DFT results

compound  space group  system  observed  method  remark  result
trigonal Cd6TeSe5  P31m  -  -  PBEsol  -  formation energy -0.53 eV/atom
tetragonal HgLi2SiSe4  I-42m  -  -  PBEsol  -  mean electron effective mass 0.16 m_e
quaternary Heusler GaCoFeCr  F-43m  -  -  PBEsol  doubtful  density of states within about 0.2 eV of the Fermi level 0.448 states/eV per atom; mean Fermi velocity 1.923 10⁵ m/s; spin polarisation near the Fermi level 16.89 %; shear modulus (Hill average) 91.96 GPa; Young's modulus (Hill average) 237.8 GPa; elastic constant C11 253.1 GPa
monoclinic ScBrI2  C2/m  -  -  rVV10  without LO-TO splitting  highest zone-center phonon frequency 250 cm-1
triclinic copper selenite (CuSeO3)  P-1  at 8 gigapascals  CuSeO3 (Pnma) at ambient pressure: saturation moment per atom 0.16 μB (powder, SQUID magnetometry in 1 T)  HSE03  not the ground state  net magnetic moment 0.20 μB/atom
Sr2YSbO6  C2/m  on the lattice of Sr2ScSbO6  -  DD-RSH-CAM+SOC  -  calculated band gap 8.22 eV
tetragonal Ru2LaP2  I4/mmm  -  band gap 0 eV (a metal, no gap)  BEEF-vdW  -  calculated band gap 0.00 eV
monoclinic InZnAgSe3  Cm  -  -  HISS+SOC  -  calculated band gap 1.31 eV
rhombohedral lanthanum fluoride selenide (LaSeF)  R-3m  -  -  PBEsol  -  bulk modulus 60 GPa
monoclinic Zn2PbSeTe2  Cm  -  -  PBEsol  -  volume 30.4 Å³/atom
monoclinic BiZn5Ba4  C2/m  -  -  optB88-vdW  -  volume 32.1 Å³/atom
monoclinic Rb2Te5  C2/m  -  -  r2SCAN  -  formation energy -0.65 eV/atom
trigonal platinum ditelluride (PtTe2)  P-3m1  +2.25% [1-100]/[11-20] shear strain  -  PET-MAD-S 1.6 (machine-learned potential)  without LO-TO splitting  highest zone-center phonon frequency 164 cm-1
tetragonal In2CuSbSe2  I-4m2  -  -  PBEsol  -  formation energy -0.24 eV/atom
orthorhombic W2Ti  Cmme  -  -  r2SCAN  -  density 14.20 g/cm³; mean distance to the nearest neighbour 2.730 Å; lattice constant a 3.159 Å; lattice constant b 4.520 Å; lattice constant c 13.61 Å; mean distance from the Ti site to its 14 nearest neighbours 2.983 Å
triclinic Al2Cd2CaSe6  P1  -  -  WC  -  formation energy -0.86 eV/atom
monoclinic Fr3HBrCl  C2/m  -  -  r2SCAN  -  mean electronic relative permittivity 2.642; long-wavelength refractive index (mean over directions) 1.625
monoclinic RuLu2LiO6  P2_1/c  [010] axis strained uniaxially by -2.4%  -  PET-OMat-S (machine-learned potential)  -  lowest optical phonon at the zone centre (negative if imaginary) 52.40 cm⁻¹
monoclinic PtNb  P2/m  -  -  r2SCAN  without LO-TO splitting  highest zone-center phonon frequency 230 cm-1
orthorhombic Cu4BaAs2  Cmmm  +1.2% (100) biaxial strain  -  PET-OMAD-S (machine-learned potential)  -  lowest optical phonon at the zone centre (negative if imaginary) 21.03 cm⁻¹
orthorhombic Hf3SiO8  Immm  -  -  r2SCAN  -  lattice constant a 6.195 Å; lattice constant b 6.582 Å; lattice constant c 6.652 Å; density 8.469 g/cm³; mean distance to the nearest neighbour 1.911 Å
Bi2O2Se  I4/mmm  -  -  LDA  -  calculated smallest direct gap 1.367 eV
tetragonal LaMgNO  P4/mmm  -  -  MACE-MPA-0 (machine-learned potential)  -  lowest optical phonon at the zone centre (negative if imaginary) -253.3 cm⁻¹
orthorhombic InPt2Y2  Immm  -  -  HSE06  -  density of states within about 0.2 eV of the Fermi level 0.419 states/eV per atom
tetragonal thallium(I) fluoride (TlF)  P4/nmm  at 0.5 gigapascals  -  HSE06  -  calculated band gap 3.53 eV
cubic Pd2MgAs  Fm-3m  -  -  PET-OMAD-S (machine-learned potential)  -  lowest optical phonon at the zone centre (negative if imaginary) 79.22 cm⁻¹
triclinic Al2CaSeTe3  P1  -  -  PBEsol  doubtful: the cells may differ in a second way, such as a distortion that only some of them made, so their differences needn't come from the stated change  mean distance from the Ca site to its 4 nearest neighbours 3.116 Å
tetragonal CuZrSc4  P4/mmm  -  -  rev-vdW-DF2  doubtful: it includes the strain energy of another functional's geometry  formation energy -0.08 eV/atom
monoclinic zirconium dioxide  P2_1/c  at 10 gigapascals  ZrO2 (P21/c) at ambient pressure: volume 11.72 Å³/atom (diffraction)  WC  -  volume 10.9 Å³/atom
tetragonal Sr4GeS5  I4  at 2 gigapascals  -  r2SCAN  without LO-TO splitting  highest zone-center phonon frequency 271 cm-1
orthorhombic FeNbW  Imma  -  -  PBEsol  without LO-TO splitting  highest zone-center phonon frequency 371 cm-1
tetragonal Zn4AuPd3  P4/mmm  -  -  MS-B86bl  doubtful: it includes the strain energy of another functional's geometry  formation energy -0.49 eV/atom